Simulation summary

- Ba2TiSnO6 (space group Fm-3m): GGA-PBE computed lowest direct band-gap energy E_dir 3.102 eV
- ZrSnGe3SiN8 (space group Pm): rSCAN (remark: doubtful) harmonic average of the effective mass of holes over crystal directions 2.083 m₀
- CuPt-ordered In2SbAs (space group R3m): PET-OMat-S (machine-learned potential) energy relative to the ordered P-4m2 structure 3.677 meV per atom
- Al2AsSb (space group F-43m): MACE-MPA-0 (machine-learned potential) V/N 26.4 Å³/atom
- chalcopyrite AgGaS2 (space group I-42d), initial space group Cc: PET-OMAD-S (machine-learned potential) V/N 21.0 Å³/atom; vs measured: volume = 21.30 Å³/atom (diffraction)
- Zn2SSe (space group P3m1): GGA-PBEsol harmonic average of the effective mass of holes over crystal directions 0.360 m₀
- ScRuB (space group P-62m): PET-MAD-S 1.6 (machine-learned potential) elastic constant C44 115.1 GPa, isotropic Poisson ratio (VRH) 0.273, speed of sound (longitudinal, polycrystalline) 6.787 km/s, aggregate shear-wave velocity VS 3.793 km/s, Debye temperature ΘD from the average sound velocity 534.9 K
- brookite (TiO2): r²SCAN maximum first-shell bond length around oxygen 2.053 angstrom
- In3AlSb4 (space group Cm): optB88-vdW (remark: doubtful: it includes the strain energy of another functional's geometry) ΔE relative to the Cm ordered structure (42% unlike pairs) 5.402 meV per atom
- pyrite-type MgF2: GGA-PBEsol (remark: without LO-TO splitting) highest Γ-point phonon frequency 459 cm-1; vs measured: MgF2 (P42/mnm): highest zone-centre phonon = 515 cm⁻¹ (polarized Raman scattering at room temperature)
- TiC (space group P6_3mc): PET-OMAD-S (machine-learned potential) V/N 11.7 Å³/atom; vs measured: TiC (Fm-3m): volume = 10.13 Å³/atom (diffraction)
- fluorite-type AuAl2, under uniaxial strain of +1% in the [111] direction: DFT-LDA (remark: without LO-TO splitting) highest Γ-point phonon frequency 270 cm-1
- PdZnPb2O6 (space group R3): r²SCAN electron effective mass 1.71 m₀
- CaCl2 (space group P4_2/mnm): GLLB-SC electron effective mass 0.48 m₀
- Zr6AgGa2 (space group P-62m), cell parameters taken from Zr6CoGa2: GGA-PBE average DOS within approximately ±0.2 eV of the Fermi level 1.012 states/eV per atom
- SnGeTe2 (space group P4/nmm): rev-vdW-DF2 (remark: doubtful) average DOS within approximately ±0.2 eV of the Fermi level 0.448 states/eV per atom
- Li2TaNbO6 (space group R-3), -2.4% uniaxial strain along [0001]: GGA-PBEsol avg. transverse strain εT 0.785 %
- LiTiCo6C2 (space group P4/mmm): MACE-MPA-0 (machine-learned potential) (remark: without LO-TO splitting) highest Γ-point phonon frequency 638 cm-1
- cubic LaAlO3 (space group Pm-3m), -4.5% axial strain along [111] at fixed cross-section: GGA-PBEsol strain energy per atom 32.03 meV per atom, stress along the uniaxial loading direction (positive for tension) -21.80 GPa
- Sn2SeTe (space group P4/mmm): PET-MAD-S 1.6 (machine-learned potential) V/N 30.1 Å³/atom
- TlBiSe2 (space group R-3m): HSE06@PBE computed lowest direct band-gap energy E_dir 0.521 eV
- ZrSi2 (space group Fddd), (001)-plane biaxial strain: +3%: rSCAN average DOS within approximately ±0.2 eV of the Fermi level 0.323 states/eV per atom
- Hg4Sb (space group R-3m): GGA-PBE average DOS within approximately ±0.2 eV of the Fermi level 0.397 states/eV per atom
- Cs2TlBiBr6 (space group Fm-3m), (001)-plane biaxial strain: -2.4%: revPBE computed energy gap 1.45 eV